Simulation summary

## trigonal Bi₃Se₂S (No. 164)
PBE results
remark: doubtful: it includes the strain energy of another functional's geometry
enthalpy of formation: -0.16 eV per atom

## monoclinic NaOH (No. 11), (010) slab, 5.1-Å-thick slab
r²SCAN+D4 results
EA: 1.35 eV

## hexagonal close-packed Zn, (101̄1) slab, 8.3-Å-thick slab
PBE+D4 results
electron work function: 4.18 eV
observed: Zn (hcp, P63/mmc): work function 4.22 eV (photoelectric)

## monoclinic Ge₃Si₂C (No. 8)
PBEsol results
length of lattice vector a: 12.21 Å
b: 3.619 Å
c-axis lattice parameter: 5.226 Å

## trigonal BeZnO₂ (No. 156), (112̄0) slab, 8.9-Å-thick slab
rSCAN results
E_vac − E_VBM: 6.27 eV

## 2H-WTe₂ (No. 194), isolated sheet, 1 monolayer
rSCAN results
calculated lowest direct bandgap: 1.102 eV

## HfMoO5 (Pmc21)
r2SCAN results
enthalpy of formation: -2.56 eV per atom

## wurtzite GaP, (112̄0) slab, 5.8-Å-thick slab
revPBE results
specific surface energy: 0.60 J/m²
observed: GaP (F-43m): surface energy 0.94 J/m² ((110) face, fracture energy, fracture experiments)

## rhombohedral LaOF, (0001) slab, 20.1-Å-thick slab
PBEsol results
E_vac − E_VBM: 5.64 eV

## monoclinic WMoO₆ (No. 7), neutral W self-interstitial, vs. pure elements, 32 atoms/cell
r2SCAN results
defect formation enthalpy ΔH_f: -0.27 eV

## cubic Si₄GeC₃ (No. 215), H substituting for C, substitution level 1/12
SCAN results
remark: doubtful: it includes the strain energy of another functional's geometry
substitution energy E_sub: -1.05 eV

## Na2Se, (110) film, about 10 Å thick, with Li for the outermost Na
PBE results
E_vac − E_VBM: 5.25 eV

## HfZrTi2O8 (I-4m2), (100) surface, 10.2 Å film
HSE06 results
E_vac − E_VBM: 8.08 eV

## tetragonal WMo₂ (No. 139), (110) slab, 4.4-Å-thick slab
PBEsol results
specific surface energy: 3.15 J/m²

## orthorhombic Sb₂Se₃
SevenNet-0+D3(BJ) (machine-learned potential) results
enthalpy of formation: -0.30 eV per atom
observed: formation enthalpy -128.7 kJ/mol, or -0.2668 eV/atom (298.15 K, weighted average of two determinations, calorimetry)

## cubic Ni (No. 225), (111) slab, 10.2-Å-thick slab
PBE results
DOS within ~0.2 eV of E_F: 1.790 states/eV per atom
spin polarisation in the vicinity of the Fermi level: -80.83 %
maximum spin magnetic moment on a single atom: 0.673 Bohr magnetons

## trigonal EuIn₂Bi₂ (No. 164)
r2SCAN results
remark: doubtful: it includes the strain energy of another functional's geometry
enthalpy of formation: -0.37 eV per atom

## tetragonal Zn₄SnSiO₈ (No. 82), neutral H in an interstitial position, vs. pure elements, 28 atoms/cell
PW91 results
remark: doubtful: it includes the strain energy of another functional's geometry
defect formation enthalpy ΔH_f: 0.74 eV

## monoclinic CoAl₆ (No. 12), (100) slab, 12.9-Å-thick slab
PBEsol results
remark: doubtful: it includes the strain energy of another functional's geometry
specific surface energy: 0.90 J/m²

## orthorhombic Li₄SiCPN₃ (No. 38)
PBEsol results
average Si nearest-neighbor distance: 1.608 Å

## monoclinic Ge₂SSe (No. 11), isolated sheet, 2L
LDA results
E_vac − E_VBM: 4.84 eV
observed: Ge2SSe (alloy, Pnma): ionisation energy 5.6 eV (XPS)

## rhombohedral KLaO₂ (No. 166), Cr substituting for La, substitution level 1/7
PBEsol results
calculated largest energy gap near the Fermi level: 1.833 eV
calculated energy of the lowest unoccupied state relative to the highest occupied state: 1.833 eV

## tetragonal Cu₂HgI₄
PBEsol results
volume per atom: 31.6 Å³ per atom
observed: volume 32.45 Å³/atom (diffraction)

## β-Si₃N₄
PET-MAD-S 1.6+D3(BJ) (machine-learned potential) results
volume per atom: 10.3 Å³ per atom
observed: volume 10.42 Å³/atom (diffraction)